{"compound": "Eu4OBr6", "space_group": "P63mc", "method": "PBE+U", "cell length a [Å]": 9.962, "c [Å]": 7.624, "experiment": "a = 9.826, c = 7.5 Å (diffraction)"}
{"compound": "GaAlO₃", "space_group": "R3̄, no. 148", "method": "DFT-PBEsol", "cell length a [Å]": 4.880, "c [Å]": 13.24, "theoretical density [g/cm³]": 5.279, "average distance from each atom to its closest neighbor [Å]": 1.882}
{"compound": "TiNbAl6", "space_group": "C2/m", "method": "DFT (LDA)", "minimum first-shell coordination distance d_min of Ti [Å]": 2.662, "longest Ti–neighbour distance in the first coordination sphere [Å]": 2.860}
{"compound": "CuMnSe₂", "space_group": "P3m1, no. 156", "method": "DFT-PBEsol", "volume [Å³ per atom]": 22}
{"compound": "Ca₂MgPbGe₂", "space_group": "P4̄m2, no. 115", "system": "+1.2% (110) biaxial strain", "method": "DFT-r2SCAN", "remark": "doubtful", "electronic density of states near the Fermi level (within about 0.2 eV) [states/eV per atom]": 0.162}
{"compound": "CoCu", "space_group": "P6₃/mmc, no. 194", "method": "DFT-PBE", "free-carrier plasma energy in the c direction [eV]": 5.698, "⟨ρλ⟩ (orientational average) [10⁻¹⁶ Ω m²]": 6.585, "resistivity–mean free path product in the basal plane [10⁻¹⁶ Ω m²]": 5.887, "ρ0 × λ (∥ c) [10⁻¹⁶ Ω m²]": 8.627}
{"compound": "LaBiAl₂O₆", "space_group": "I4̄2m, no. 121", "system": "+2.4% (001) biaxial strain", "method": "DFT-PBE", "volume [Å³ per atom]": 11}
{"compound": "Ba₂TiO₄", "space_group": "I4/mmm, no. 139", "method": "CHGNet 0.3.0 (machine-learned potential)", "elastic stiffness c44 [GPa]": 33.79, "Poisson's ratio from the Hill-averaged bulk and shear moduli": 0.288, "speed of sound (longitudinal, polycrystalline) [km s⁻¹]": 5.023, "polycrystalline transverse sound velocity [km s⁻¹]": 2.739, "Debye characteristic temperature from elastic data [K]": 362.0}
{"compound": "SiGeO₄", "space_group": "P4̄2₁m, no. 113", "method": "DFT-PBEsol", "theoretical density [g/cm³]": 5.240, "average distance from each atom to its closest neighbor [Å]": 1.801, "cell length a [Å]": 4.319, "c [Å]": 5.596, "Si-site bond length averaged over the 6 nearest neighbours [Å]": 1.804}
{"compound": "α-Sn", "space_group": "Fd3̄m, no. 227", "method": "DFT-PBE", "volume [Å³ per atom]": 37, "experiment": "volume 34.19 Å³/atom (diffraction)"}
{"compound": "WMoSe₂Te₂", "space_group": "P3m1, no. 156", "system": "+0.75% (0001) biaxial strain", "method": "DFT-r2SCAN", "calculated direct band gap [eV]": 1.209}
{"compound": "Mg₂CdZnO₄", "space_group": "P4mm, no. 99", "method": "PW91", "compression modulus [GPa]": 137}
{"compound": "In₂GaP₃", "space_group": "Imm2, no. 44", "method": "HSE06@PBE", "calculated band-gap energy [eV]": 1.6}
{"compound": "HfZr2TiO8", "space_group": "Cm", "method": "SevenNet-0 (machine-learned potential)", "formation energy from the elements [eV atom⁻¹]": -3.3}
{"compound": "Pd2NCl", "space_group": "P42", "system": "on the lattice of Pd2NBr", "method": "DFT-PBE", "calculated band-gap energy [eV]": 0.0}
{"compound": "LiBS₂", "space_group": "P3m1, no. 156", "method": "DFT (LDA)", "calculated band-gap energy [eV]": 0.7}
{"compound": "NbMoN₂", "space_group": "P6̄m2, no. 187", "system": "P = 2.5 GPa", "method": "DFT-PBEsol", "volume [Å³ per atom]": 10}
{"compound": "MgCu₂", "space_group": "Fd3̄m, no. 227", "system": "P = 20 GPa", "method": "PW91", "electronic density of states near the Fermi level (within about 0.2 eV) [states/eV per atom]": 0.405}
{"compound": "Co₂PtNiSi₄", "space_group": "Pm, no. 6", "system": "uniaxial [010] strain of +2.4%", "method": "GFN1-xTB (tight binding)", "remark": "doubtful: it relaxed to a cell whose proportions differ from the given one's by over 8%", "E(ε) − E(0) [meV per atom]": 2.080, "axial stress under uniaxial loading (tensile positive) [GPa]": 1.762}
{"compound": "TiNb2N3", "space_group": "Immm", "system": "+1% uniaxial strain along [001]", "method": "DFT-PBE", "electronic density of states near the Fermi level (within about 0.2 eV) [states/eV per atom]": 0.444, "E(ε) − E(0) [meV per atom]": 1.140, "axial stress under uniaxial loading (tensile positive) [GPa]": 3.289}
{"compound": "orthorhombic NiGe", "space_group": "Pnma, no. 62", "method": "DFT (LDA)", "formation energy from the elements [eV atom⁻¹]": -0.3}
{"compound": "alpha-Si₃N₄", "space_group": "P31c, no. 159", "method": "RPBE+D3", "remark": "doubtful: it includes the strain energy of another functional's geometry", "formation energy from the elements [eV atom⁻¹]": -1.1, "experiment": "formation enthalpy -828.9 kJ/mol (α)"}
{"compound": "corundum-type Ti2O3", "space_group": "R-3c", "system": "+0.5% biaxial strain in the (10-10) plane", "method": "DFT (LDA)", "volume [Å³ per atom]": 10, "experiment": "unstrained Ti2O3 (R-3c): volume 10.53 Å³/atom (diffraction)"}
{"compound": "HfWSiPd", "space_group": "Pmmm", "system": "at 10 GPa", "method": "SevenNet-l3i5 (machine-learned potential)", "remark": "doubtful: it relaxed to a cell whose proportions differ from the given one's by over 8%", "min. optical phonon freq. at Γ (imag. as negative) [cm⁻¹]": 94.87}
{"compound": "Na₅Cl₃Br₂", "space_group": "Immm, no. 71", "method": "DFT-PBEsol", "formation energy from the elements [eV atom⁻¹]": -1.8}
{"compound": "Ba₂EuBr₆", "space_group": "P4₂/mnm, no. 136", "method": "PBE+U", "volume [Å³ per atom]": 44}
{"compound": "Sc₂GaN₃", "space_group": "Cm, no. 8", "method": "DFT-PBE", "electron effective mass [m0]": 0.72}
{"compound": "ZrGeO₄", "space_group": "Cmmm, no. 65", "method": "DFT-r2SCAN", "volume [Å³ per atom]": 11, "experiment": "ZrGeO4 (I41/a): volume 10.41 Å³/atom (diffraction)"}
{"compound": "Hf3ZrS8", "space_group": "C2/m", "system": "+1% uniaxial strain along [001]", "method": "PBE+D3(BJ)", "harmonic mean of the directional hole effective masses [m0]": 0.660, "E(ε) − E(0) [meV per atom]": 0.858, "axial stress under uniaxial loading (tensile positive) [GPa]": 1.345}
{"compound": "B2 CoAl", "space_group": "Pm-3m", "method": "PBE+SOC", "remark": "without LO-TO splitting", "top zone-centre optical mode [cm⁻¹]": 327}
{"compound": "GaB₂N₂P", "space_group": "P3m1, no. 156", "method": "DFT (LDA)", "electronic density of states near the Fermi level (within about 0.2 eV) [states/eV per atom]": 0.131}
{"compound": "rock-salt PbSe", "space_group": "Fm-3m", "method": "PW91", "remark": "without LO-TO splitting", "top zone-centre optical mode [cm⁻¹]": 31, "experiment": "zone-centre TO phonon 44 cm⁻¹ (NaCl type, 77 K)"}